First-principles data

At the PBEsol level, tetragonal AlScN2 [P4/mmm, tetragonal] (+2.4% [110] uniaxial strain) shows a volume of 10.0 Å³/atom.

At the PET-OMAD-S (machine-learned potential) level, rhombohedral TlBiSe2 (thallium bismuth selenide) [R-3m, rhombohedral] shows a volume of 28.6 Å³/atom.

In experiments on ZnTe (P63mc), the volume is 27.59 Å³/atom (diffraction). According to bond-order (force field), wurtzite zinc telluride [P63mc, hexagonal] has a volume of 27.4 Å³/atom.

Experimentally, unstrained AlAs (F-43m) has a volume of 22.67 Å³/atom (diffraction). According to GFN1-xTB (tight binding), zinc blende aluminum arsenide (+1.6% (111) biaxial strain) has a volume of 22.1 Å³/atom.

According to PET-OMAD-S (machine-learned potential), trigonal Zn2MgTe3 [P3m1, trigonal] has a volume of 29.7 Å³/atom.

Experimentally, Be (P63/mmc) has a volume of 8.11 Å³/atom (diffraction). According to r²SCAN, hexagonal Be (beryllium) [P63/mmc, hexagonal] has a volume of 7.9 Å³/atom.

According to PBE, rhombohedral NaNGeO [R3m, rhombohedral] has a volume of 18.8 Å³/atom.

At the PET-OMAD-S (machine-learned potential) level, cubic CaSr3F8 [Pm-3m, cubic] shows a volume of 15.2 Å³/atom.

At the PBEsol level, trigonal CuAgSb2 [P-3m1, trigonal] shows a volume of 20.9 Å³/atom.

According to PET-OMAD-S (machine-learned potential), tetragonal CdMgS2 [P-4m2, tetragonal] (+3% (001) biaxial strain) has a volume of 23.9 Å³/atom.

Experiment gives unstrained AgSc (Pm-3m) a volume of 19.86 Å³/atom (diffraction). According to r²SCAN, B2 AgSc (+2% [001] uniaxial strain) has a volume of 20.0 Å³/atom.

At the PET-OMAD-S (machine-learned potential) level, rhombohedral CdCa [R-3m, rhombohedral] shows a volume of 26.7 Å³/atom.

Experiment gives Ta3Sb (Pm-3n) a volume of 18.24 Å³/atom (diffraction). According to LDA, A15 Ta3Sb has a volume of 17.5 Å³/atom.

Experiment gives AgCl (Fm-3m) a volume of 21.33 Å³/atom (diffraction). At the SCAN level, B1 silver chloride shows a volume of 20.9 Å³/atom.

Experiment gives NaI (Fm-3m) a volume of 33.90 Å³/atom (diffraction). At the PBEsol level, cubic NaI (sodium iodide) [Fm-3m, cubic] shows a volume of 32.8 Å³/atom.

As measured, PtBi (P63/mmc) has a volume of 22.13 Å³/atom (diffraction). At the PBE level, NiAs-type platinum monobismuthide [P63/mmc, hexagonal] shows a volume of 23.7 Å³/atom.

According to r²SCAN, tetragonal PtRhIr2 [P4mm, tetragonal] has a volume of 14.4 Å³/atom.

Experimentally, Ta (Im-3m) at ambient pressure has a volume of 18.06 Å³/atom (diffraction). According to PBE, Ta [Im-3m] (at 12 GPa) has a volume of 17.3 Å³/atom.

At the PBE level, trigonal AlSrGeH [P3m1, trigonal] shows a volume of 19.7 Å³/atom.

In the lab, BaFCl (P4/nmm) shows a volume of 23.25 Å³/atom (diffraction). At the PBEsol level, PbFCl-type BaFCl shows a volume of 22.8 Å³/atom.

Experiment gives Ti (P63/mmc) at ambient pressure a volume of 17.66 Å³/atom (diffraction). At the GFN1-xTB (tight binding) level, α-titanium (3 GPa) shows a volume of 17.9 Å³/atom.

According to SCAN, antifluorite dicalcium silicide has a volume of 30.5 Å³/atom.

At the PET-OMat-S (machine-learned potential) level, tetragonal Cu2CdS2 [I4/mmm, tetragonal] shows a volume of 17.1 Å³/atom.

As measured, LiAlO2 (P41212) has a volume of 10.43 Å³/atom (345 K, diffraction). According to PW91, alpha-lithium aluminate has a volume of 8.2 Å³/atom.

When SrSe (Fm-3m) is measured, the volume is 30.23 Å³/atom (diffraction). According to LDA, rock salt strontium selenide has a volume of 28.7 Å³/atom.

Experiment gives Mg2Sn (Fm-3m) at ambient pressure a volume of 25.73 Å³/atom (diffraction). At the LDA level, cubic magnesium stannide (1.5 GPa) shows a volume of 23.9 Å³/atom.

Experiment gives Cu2O (Pn-3m) at ambient pressure a volume of 12.96 Å³/atom (diffraction). According to PET-OMat-S+D3(BJ) (machine-learned potential), Cu2O [Pn-3m] (at 8 GPa) has a volume of 12.0 Å³/atom.

When Bi2Mg2Ca (P-3m1) is measured, the volume is 29.57 Å³/atom (173 K, diffraction). At the r²SCAN+D3(BJ) level, trigonal Bi2Mg2Ca [P-3m1, trigonal] shows a volume of 29.5 Å³/atom.

In the lab, unstrained Li3Sb (Fm-3m) shows a volume of 17.64 Å³/atom (diffraction). According to CHGNet 0.3.0 (machine-learned potential), cubic Li3Sb (lithium antimonide) [Fm-3m, cubic] (+1.6% (001) biaxial strain) has a volume of 17.5 Å³/atom.

At the PBEsol level, Hf4C3N [Pm-3m] shows a volume of 12.0 Å³/atom.

As measured, unstrained SnO2 (P42/mnm) has a volume of 11.92 Å³/atom (diffraction). According to PBEsol, rutile tin dioxide (-1.6% (001) biaxial strain) has a volume of 12.0 Å³/atom.

At the PBE level, tetragonal TiTaC2 [P4/mmm, tetragonal] (1/1 superlattice) shows a volume of 10.8 Å³/atom.